First-principles data

Calculations on TiNbTe (titanium niobium telluride) [No. 129] (lattice parameters set to TiNbSe values) with DFT (LDA) yield a D(E) averaged from about 0.2 eV below to about 0.2 eV above EF of 0.765 states/eV per atom.
Calculations on NbSe2 (niobium selenide) [No. 136] with AM05 yield a D(E) averaged from about 0.2 eV below to about 0.2 eV above EF of 0.581 states/eV per atom.
With WC, we obtain for intermetallic PdCu [No. 166] a D(E) averaged from about 0.2 eV below to about 0.2 eV above EF of 0.497 states/eV per atom and a mean magnitude of the group velocity on the Fermi surface of 6.021 10⁵ m/s.
Calculations on Cr3Te4 (chromium telluride) [No. 12] with BEEF-vdW yield a D(E) averaged from about 0.2 eV below to about 0.2 eV above EF of 0.386 states/eV per atom, a spin polarization P close to the Fermi level of 53.36 % and a largest local magnetic moment (spin contribution) of 3.324 μ_B. Measurements on it find an ordered moment of 2.68 μB (monoclinic, single crystal, for Cr, 3 K, field-dependent magnetization M(H)).
With DFT (r2SCAN), we obtain for intermetallic Nb2Ir3 [No. 139] a D(E) averaged from about 0.2 eV below to about 0.2 eV above EF of 0.823 states/eV per atom.
Calculations on intermetallic Mg7Bi2 [No. 162] (lattice parameters set to In7Bi2 values) with DFT (r2SCAN) (remark: doubtful) yield a D(E) averaged from about 0.2 eV below to about 0.2 eV above EF of 0.569 states/eV per atom.
Calculations on InSb (indium antimonide) [No. 194] (lattice parameters set to InAs values) with SCAN yield a D(E) averaged from about 0.2 eV below to about 0.2 eV above EF of 0.343 states/eV per atom and a mean magnitude of the group velocity on the Fermi surface of 10.17 10⁵ m/s.
Calculations on intermetallic RuNi3Al4 [No. 123] with rMS-RPBEl yield a D(E) averaged from about 0.2 eV below to about 0.2 eV above EF of 0.364 states/eV per atom.